Calculated properties

B4 Fe2 Mn1 (Immm); phonons alone in PBEsol, with the spins held in order, at 300 K; phonon-limited mean free path of electrons at 300 K: 2.3 nm; phonon-limited resistivity at 300 K: 77.20 μΩ cm
Ge6 Ho1 Mn6 (P6/mmm); phonons alone in PBEsol, with the spins held in order, at 300 K; phonon-limited mean free path of electrons at 300 K: 9.0 nm; phonon-limited resistivity at 300 K: 72.08 μΩ cm
iron palladium (P4/mmm); phonons alone in PBEsol, with the spins held in order, at 300 K; phonon-limited mean free path of electrons at 300 K: 54.9 nm; phonon-limited resistivity at 300 K: 3.50 μΩ cm
B-phase vanadium dioxide; phonons alone in PBEsol, with the spins held in order, at 300 K; phonon-limited mean free path of electrons at 300 K: 1.0 nm; phonon-limited resistivity at 300 K: 321.99 μΩ cm
Co2Pt (Pnma); phonons alone in PBEsol, with the spins held in order, at 300 K; phonon-limited mean free path of electrons at 300 K: 35.9 nm; phonon-limited resistivity at 300 K: 5.15 μΩ cm
Co12Pt17 (I-43m); phonons alone in PBEsol, with the spins held in order, at 300 K; phonon-limited mean free path of electrons at 300 K: 12.0 nm; phonon-limited resistivity at 300 K: 27.85 μΩ cm
Fe6Co (R-3m); phonons alone in PBEsol, with the spins held in order, at 300 K; phonon-limited mean free path of electrons at 300 K: 13.9 nm; phonon-limited resistivity at 300 K: 7.06 μΩ cm
Al1 Co4 Fe1 (C2/m); phonons alone in PBEsol, with the spins held in order, at 300 K; phonon-limited mean free path of electrons at 300 K: 20.4 nm; phonon-limited resistivity at 300 K: 7.37 μΩ cm
monoclinic Cr₃Te₄; phonons alone in PBEsol, with the spins held in order, at 300 K (remark: relaxed again to a volume 8% smaller than its try's); phonon-limited mean free path of electrons at 300 K: 6.4 nm; phonon-limited resistivity at 300 K: 54.81 μΩ cm [observed: resistivity = 1000 μΩ cm (300 K)]
L10 MnPd (P4/mmm); phonons alone in PBEsol, with the spins held in order, at 300 K; phonon-limited mean free path of electrons at 300 K: 43.1 nm; phonon-limited resistivity at 300 K: 12.21 μΩ cm
Co4 Fe1 Mn3 (P4/mmm); phonons alone in PBEsol, with the spins held in order, at 300 K; phonon-limited mean free path of electrons at 300 K: 18.6 nm; phonon-limited resistivity at 300 K: 11.44 μΩ cm
Mn2 Ni1 Se4 (Fd3̄m); phonons alone in PBEsol, with the spins held in order, at 300 K (remark: relaxed again to a volume 12% smaller than its try's); phonon-limited mean free path of electrons at 300 K: 5.2 nm; phonon-limited resistivity at 300 K: 52.53 μΩ cm
Fe5Co6Al (Immm); phonons alone in PBEsol, with the spins held in order, at 300 K; phonon-limited mean free path of electrons at 300 K: 40.7 nm; phonon-limited resistivity at 300 K: 3.70 μΩ cm
Ni7Be (Fm-3m); phonons alone in PBEsol, with the spins held in order, at 300 K; phonon-limited mean free path of electrons at 300 K: 33.5 nm; phonon-limited resistivity at 300 K: 3.33 μΩ cm
Fe1 Ir7 (Fm3̄m); phonons alone in PBEsol, with the spins held in order, at 300 K; phonon-limited mean free path of electrons at 300 K: 6.2 nm; phonon-limited resistivity at 300 K: 11.78 μΩ cm